Computed values

Q: What does PBE give for a (100)-oriented surface of O$_{4}$TaW (Cmmm) (thickness t = 3.5 Å)?
A: The work function is 5.9 eV.

Q: What does PBE give for the (10-10) surface of hexagonal FeGe (P6/mmm) (14.3 Å film)?
A: The work function is 4.4 eV.

Task: estimate the PBE result for a (001) surface slab of Ru (thickness ≈ 10 Å, Co substituted for the outermost Ru).
Answer: work function 4.4 eV

Task: estimate the rev-vdW-DF2 result for an atomically thin sheet of 3R-NbSe$_{2}$ (R3m) (2-layer slab).
Answer: work function 5.7 eV
Experimentally, NbSe2 (P63/mmc) has a work function of 5.9 eV.

Task: estimate the PBEsol result for a (111)-oriented surface of auricupride (AuCu$_{3}$) (thickness t = 8.6 Å).
Answer: work function 5.0 eV

Task: estimate the PBE+D3 result for a (100)-oriented surface of CuLaSb$_{2}$ (P4/nmm) (thickness t = 4.4 Å).
Answer: work function 4.1 eV

Q: What does r2SCAN give for the (110) surface of V2MoRu (Fm-3m) (4.2 Å film)?
A: The work function is 4.5 eV.

Task: estimate the RPBE result for the (0001) surface of alpha-Ti (P63/mmc) (13.9 Å film).
Answer: work function 4.3 eV
Experiment gives it a work function of 4.45 eV ((0001) face).

Task: estimate the PBEsol result for a (11$\bar{2}$0)-oriented surface of δ-NW (P$\bar{6}$m2) (thickness t = 4.3 Å).
Answer: work function 4.5 eV
In experiments on NW (phase not stated), the work function is 5 eV (capacitor top electrode material).

Q: What does LDA give for a (001)-oriented surface of rock-salt InN (Fm$\bar{3}$m) (thickness t = 7.0 Å)?
A: The work function is 4.6 eV.

Q: What does PBE give for the (110) surface of CuSe2 (Pa-3) (6.6 Å film)?
A: The work function is 5.1 eV.

Q: What does PBE give for a (010)-oriented surface of MoSi$_{4}$W (Cmmm) (thickness t = 7.9 Å)?
A: The work function is 4.4 eV.

Q: What does PBE give for a (010)-oriented surface of PdSi$_{2}$Ti (Pmn2$_{1}$) (thickness t = 11.8 Å)?
A: The work function is 4.6 eV.

Q: What does PBEsol give for the point defect As$_{\mathrm{S}}$ in a sheet of BrGaS (dopant: As, 12.5%)?
A: The work function is 5.9 eV.

Task: estimate the PBEsol result for the (100) surface of ScAu2 (I4/mmm) (7.0 Å film).
Answer: work function 3.9 eV

Q: What does PBE+D3(BJ) give for a sheet of NbMo2S6 (Cm) (1 layer)?
A: The work function is 6.0 eV.

Q: What does PBE+D3(BJ) give for a (0001)-oriented surface of trigonal Te (thickness t = 7.9 Å)?
A: The work function is 4.5 eV.
In the lab, Te (A8, P3121) shows a work function of 4.76 eV (photoelectric).

Q: What does PBEsol give for a (11$\bar{2}$0)-oriented surface of Ge$_{2}$Hf$_{2}$NiPt (R3m) (thickness t = 6.3 Å)?
A: The work function is 4.3 eV.

Q: What does PBEsol give for an atomically thin sheet of PdS$_{2}$Se$_{4}$Ta$_{2}$ (Cm) (2-layer slab) (remark: doubtful)?
A: The work function is 5.5 eV.

Q: What does rVV10 give for a (100)-oriented surface of Ge$_{2}$W (I4/mmm) (thickness t = 8.3 Å)?
A: The work function is 4.9 eV.

Q: What does PBE give for the (110) surface of Fe3Ni2 (C2/m) (7.5 Å film)?
A: The work function is 4.0 eV.

Q: What does PBEsol give for a (001)-oriented surface of B31 NiSi (thickness t = 13.8 Å)?
A: The work function is 4.5 eV.
When NiSi (Pnma) is measured, the work function is 4.82 eV.

Q: What does PBE give for a (100)-oriented surface of TaW (Cmmm) (thickness t = 12.8 Å)?
A: The work function is 4.0 eV.

Task: estimate the r2SCAN result for a (100)-oriented surface of FeNi$_{2}$Pd$_{2}$Pt (C2) (thickness t = 8.7 Å).
Answer: work function 5.0 eV

Q: What does optB86b-vdW give for a sheet of Cu2STe (P4mm) (4 layers) (remark: doubtful)?
A: The work function is 5.0 eV.

Q: What does r²SCAN+rVV10 give for a (111) surface slab of Fe$_{3}$Ga (thickness ≈ 8 Å, Ni substituted for the outermost Fe)?
A: The work function is 4.8 eV.

Task: estimate the LDA result for the (010) surface of CoNiSi2 (Pmc21) (5.8 Å film).
Answer: work function 4.3 eV

Task: estimate the PBEsol result for a (10-10) film of In2BiTe3 (about 8 Å thick ({211} on the underlying cubic axes), with Sc for the outermost In).
Answer: work function 4.9 eV

Task: estimate the PBE result for the (11-20) surface of IrCu (P-6m2) (4.0 Å film).
Answer: work function 4.5 eV

Task: estimate the PBEsol result for a (0001) film of Mn3Ir (about 8 Å thick, with Al for the outermost Mn).
Answer: work function 4.7 eV

Task: estimate the r2SCAN result for the (0001) surface of Pt2Si3 (P63/mmc) (6.1 Å film).
Answer: work function 4.2 eV

Task: estimate the r2SCAN result for a (001) surface slab of In (~11 Å thick).
Answer: work function 4.1 eV